First-principles data

MACE-MPA-0 (machine-learned potential) predicts that WMo2GeSi5 (Cm) (-1.2% uniaxial strain along [010]) has an average volume per atom of 14 Å^3/atom.
MACE-MPA-0 (machine-learned potential) gives rhombohedral ordered Al0.2Ga0.8As (R3m, #160) an average volume per atom of 24 Å^3/atom.
DFT (PBEsol) predicts that triclinic ordered Ge0.5Sn0.5Si2N4 (P1, #1) (-2.4% uniaxial strain parallel to [100]) has a d_max from Si to its first coordination shell of 1.809 Å and an avg. transverse strain ε_T of 0.506 %.
MACE-MPA-0+D3(BJ) (machine-learned potential) gives 1T-HfSe2 (P-3m1) (-4.5% biaxial strain in the (0001) plane, other dimensions held) (remark: without LO-TO splitting) a highest Γ-point phonon frequency of 233 cm-1.
DFT (r2SCAN) predicts that orthorhombic VTaGe4 (Pmc21, #26) has a heat of formation of -0.1 eV atom⁻¹.
MACE-MPA-0 (machine-learned potential) predicts that ABW-type CsAlSiO4 ([010]–[001] shear strain: +2.4%) has a ΔE vs. the undeformed cell of 1.473 meV per atom and a σ_shear of 1.149 GPa.
DFT (PBEsol) gives Ti2SiGeN4O2 (P1) (-0.5% biaxial strain in the (001) plane) a calculated VBM–CBM gap of 2.5 eV.
PET-OMat-S (machine-learned potential) predicts that orthorhombic Ti3N2O3 (Cmc21, #36) has an average volume per atom of 12 Å^3/atom.
DFT (PBEsol) predicts that hexagonal manganese monotelluride (MnTe) (P63/mmc, #194) (+1.5% (11-20) biaxial strain) has a magnetic moment of 0.0 μB per atom.
DFT (PBEsol) predicts that Li2CaGeO4 (I-42m) (remark: without LO-TO splitting) has a highest Γ-point phonon frequency of 702 cm-1.
In the lab, unstrained CuCl (P63mc) shows a volume of 21.25 Å³/atom (diffraction). GFN1-xTB (tight binding) predicts that wurtzite copper monochloride (P63mc, #186) (+0.8% uniaxial strain parallel to [1-100]) has an average volume per atom of 21 Å^3/atom.
When GaP (F-43m) is measured, the shear modulus is 56.5 GPa, the Young's modulus is 139 GPa (polycrystal, 298 K), the C11 is 140.5 GPa (zinc blende, 300 K), the C12 is 62.5 GPa (cubic, single crystal), the C44 is 70.47 GPa (zincblende, single crystal, 300 K, n-type, 1-8e16 cm-3) and the Poisson's ratio is 0.31 (single crystal). PET-OMAD-S (machine-learned potential) predicts that zinc-blende GaP (F-43m) has a G_VRH of 45.00 GPa, a Young's modulus (Voigt–Reuss–Hill average) of 113.3 GPa, a C11 of 118.9 GPa, a C12 of 58.16 GPa, a C44 of 58.56 GPa and a ν_H of 0.259.
As measured, C (Fd-3m) has a bulk modulus of 442 GPa (diamond, ultrasonic measurement). DFT-LDA gives diamond (carbon) a K_0 of 466 GPa.
rigid-ion Morse (force field) predicts that Ba2SrTi3O9 (Cmmm) (-2.4% uniaxial strain along [010]) has an average volume per atom of 12 Å^3/atom.
DFT (PBE) predicts that cubic rubidium triiodoplumbate has a heat of formation of -1.1 eV atom⁻¹.
PBE+U gives triclinic Na3Cr6Ag2O12 (P-1, #2) a lattice constant a of 6.084 Å, a b lattice parameter of 7.029 Å and a unit cell dimension c of 7.201 Å.